DFT results

| formula | space group | system | theory | remark | result | expt. |
|---|---|---|---|---|---|---|
| Ga1 Pt2 Re1 | Fm-3m | - | WC | - | formation energy from the elements 0.18 eV/atom | - |
| fluorite-type SiO2 | Fm-3m | - | rigid-ion Morse (force field) | - | atomic volume 8.2 A^3/atom | SiO2 (P3121): volume = 12.56 Å³/atom (diffraction) |
| Hf11 O24 V1 | Pmm2 | - | r2SCAN | - | largest local magnetic moment (spin contribution) 0.778 μ_B | - |
| Ge3 Ni2 Pd2 Si1 | Pm | - | AM05 | doubtful: it includes the strain energy of another functional's geometry | formation energy from the elements -0.46 eV/atom | - |
| Bi2SSeTe | - | sheet, -1.5% biaxial strain in its plane | r2SCAN | doubtful | ionization potential 6.08 eV | - |
| Sn4S7Se | Pm | - | PET-OMAD-S+D3(BJ) (machine-learned potential) | - | formation energy from the elements -0.56 eV/atom | - |
| Ge1 O6 Pb1 Ti2 | P4mm | - | r2SCAN | - | calculated lowest direct bandgap 2.844 eV | - |
| Ag1 Pt3 | Cmmm | -0.5% uniaxial strain along [001] | PET-OMat-S (machine-learned potential) | - | elastic strain energy 0.281 meV per atom; uniaxial stress (tension positive) -1.163 GPa | - |
| TiV2NbO8 | Cmmm | - | PBE | doubtful: it includes the strain energy of another functional's geometry | formation energy from the elements -2.56 eV/atom | - |
| O8 Si3 Sn1 | Immm | - | MACE-MPA-0+D3(BJ) (machine-learned potential) | - | atomic volume 9.1 A^3/atom | - |
| BaS | P63/mmc | +0.8% uniaxial strain along [1-100] | PBE+D3 | - | lowest optical phonon frequency at Γ (imaginary shown as negative) 48.89 1/cm | - |
| LuNbO4 | P-4m2 | - | r²SCAN+D3(BJ)-ATM | - | lowest optical phonon frequency at Γ (imaginary shown as negative) -184.9 1/cm | - |
| Ba2 La2 Mn1 O6 | I4/mmm | - | PBE | doubtful: the average over energy may be far from the value at the Fermi level itself, and can even change the other way | N(E) within ~0.4 eV of E<sub>F</sub> 0.193 states/eV per atom | - |
| Mg2LaNi9 | R-3m | - | optB88-vdW | doubtful | magnetic moment 0.14 Bohr magnetons per atom | - |
| perovskite KZnF<sub>3</sub> | Pm-3m | - | r2SCAN | doubtful | hole effective mass (harmonic mean over directions) 1.227 m_e | - |
| C5 Ge1 Si4 | I-4 | - | GFN1-xTB (tight binding) | without LO-TO splitting | highest optical phonon frequency at Γ 738 1/cm | - |
| HfPtSi | Pnma | - | SCAN | - | calculated band-gap energy 0.00 eV | - |
| layered LiNiO2 | R-3m | +0.75% biaxial strain in the (0001) plane | PBE | - | lattice strain perpendicular to the (0001) planes -0.488 % | - |
| tetradymite-type Sb<sub>2</sub>SeTe<sub>2</sub> | - | +3% uniaxial strain along [11-20] | LDA | - | lowest optical phonon frequency at Γ (imaginary shown as negative) 49.92 1/cm | - |
| corundum-type In2O3 | R-3c | - | GLLB-SC | - | calculated band-gap energy 3.03 eV | band gap = 3.0 eV (corundum type, approximate) |
| Cs1 F4 Na1 Ni1 | I4mm | - | PBEsol | - | magnetic moment 0.29 Bohr magnetons per atom | - |
| Ba2 O6 Ti1 Zr1 | Fm-3m | -3.6% uniaxial strain along [001] | rigid-ion Morse (force field) | - | atomic volume 13.5 A^3/atom | - |
| Ti2Si3C3Sn2 | P3m1 | - | PBEsol | - | N(E) within ~0.2 eV of E<sub>F</sub> 0.560 states/eV per atom; near-E<sub>F</sub> spin polarization 12.84 %; largest local magnetic moment (spin contribution) 0.370 μ_B | - |
| N2 V1 W1 | Imm2 | -3% uniaxial strain along [100], other dimensions held | PBE | - | N(E) within ~0.2 eV of E<sub>F</sub> 0.495 states/eV per atom; average v<sub>F</sub> 4.183 10⁵ m/s; elastic strain energy 19.50 meV per atom; uniaxial stress (tension positive) -22.45 GPa | - |